Simulation summary

r2SCANh gives BaTi5O11 (P2_1/c) a calculated direct gap Eg^dir of 4.04 eV.

G₀W₀@r2SCAN gives Cs2AgVS4 (Fddd) (on the r2SCAN+rVV10 structure) a calculated direct gap Eg^dir of 3.02 eV.

vdW-DF3-opt2 predicts that Pb2O3 (P2_1/c) has a calculated direct gap Eg^dir of 1.14 eV.

r2SCAN0 predicts that olivine-type Cd2GeO4 (Pnma) (r2SCAN-optimized structure) has a calculated direct gap Eg^dir of 3.88 eV.

GGA-PBEsol gives (NH4)6Sb4(SO4)3F12 (P3) a calculated direct gap Eg^dir of 4.10 eV.

LC-ωPBE gives jeppeite (K2Ti6O13) (r2SCAN-optimized structure) a calculated direct gap Eg^dir of 10.00 eV. When K2Ti6O13 (C2/m) is measured, the band gap is 3.5 eV (powder).

HSE predicts that tetragonal CsAuI3 perovskite (I4/mmm) has a calculated direct gap Eg^dir of 1.40 eV. As measured, it has an optical gap of 1.31 eV (distorted perovskite, optical reflectivity).

PBE0 predicts that defect chalcopyrite HgGa2S4 (I-4) (r2SCAN-optimized structure) has a calculated direct gap Eg^dir of 3.32 eV. Experimentally, it has a smallest direct gap of 2.84 eV.

revPBE gives CsYTe3O8 (R-3) a calculated direct gap Eg^dir of 3.53 eV.

r2SCAN+rVV10 predicts that zinc-blende ZnSe (F-43m) has a calculated direct gap Eg^dir of 1.88 eV. In experiments on it, the band gap is 2.58 eV (298 K).

PBE0 predicts that P-phase NaNbO3 (Pbcm) (on the r2SCAN structure) has a calculated direct gap Eg^dir of 4.62 eV. In experiments on it, the smallest direct gap is 4.45 eV (295 K, spectroscopic ellipsometry).

HSE06 with spin-orbit coupling gives Cs2PdSe8 (I4_1/acd) (geometry optimized at the r²SCAN+rVV10 level) a calculated direct gap Eg^dir of 2.04 eV.